| crystal | symmetry | system | theory | cell volume per atom [Å³ per atom] | observed |
|---|---|---|---|---|---|
| Pb3HgSe4 | #123 | - | BLYP | 31.2 | - |
| MgHg2Zn2Se5 | R3m | - | r2SCAN+rVV10 | 25.7 | - |
| ordered In0.875Ga0.125Se0.625S0.375 | #156 | at 1.5 GPa | HSE06+D3 | 26.7 | - |
| Pd5Au | #12 | - | HSE06 | 15.4 | - |
| TaVPd | P4mm | at 3 GPa | PBEsol | 14.9 | - |
| MoNbCSi | #160 | at 3 GPa | PBEsol | 13.2 | - |
| ScTiTaO6 | #163 | - | PBEsol | 11.3 | - |
| Ca3Mg2Cu2As4 | #164 | - | vdW-DF-C09 | 21.0 | - |
| Li7TaO6 | #146 | +0.5% biaxial strain in the (10-10) plane | PET-MAD-S 1.6+D3(BJ) (machine-learned potential) | 9.0 | - |
| CeNi | #63 | +0.5% uniaxial strain along [010] | r²SCAN | 20.1 | - |
| MnNiPt6 | #139 | - | PBEsol | 14.1 | - |
| PtNi2In4 | #166 | +1.5% uniaxial strain along [0001] | PBEsol | 18.9 | - |
| L12 TiPd3 | - | -2% biaxial strain in the (111) plane | MACE-MPA-0 (machine-learned potential) | 14.7 | unstrained TiPd3 (Pm-3m): volume = 13.94 Å³/atom (diffraction) |
| Li2LaSi2 | P4/mmm | - | AM05 | 19.8 | - |
| TaWB | #127 | - | MACE-MPA-0 (machine-learned potential) | 13.0 | - |
| K2UO4 | #139 | - | PBEsol | 17.5 | volume = 17.62 Å³/atom (diffraction) |
| Y2Sc2O | #123 | - | r2SCAN-L | 21.7 | - |
| Nb4W2Mo3 | #164 | +1% biaxial strain in the (0001) plane | PBEsol | 16.4 | - |
| NbMo2Ge2Si4 | #42 | - | PBEsol | 14.2 | - |
| CdIn7 | #225 | - | SevenNet-l3i5 (machine-learned potential) | 27.3 | - |
| Ti3Ru2Ga3 | #189 | - | PBEsol | 15.3 | - |
| Cu4As6N12O | #217 | at 12 GPa | PBEsol | 11.8 | - |
| CrRu2Ir6 | #12 | - | PBEsol | 13.6 | - |
| Pd2B | #140 | - | r²SCAN | 11.7 | Pd2B (Pnnm): volume = 12.47 Å³/atom (diffraction) |